Computed values

DFT-PBEsol run on tetragonal PbTiO3 (P4mm), +3% biaxial strain in the (001) plane finished: volume = 12.7 Å³/atom [experiment: unstrained PbTiO3 (P4mm): volume 12.66 Å³/atom (90 K, diffraction)]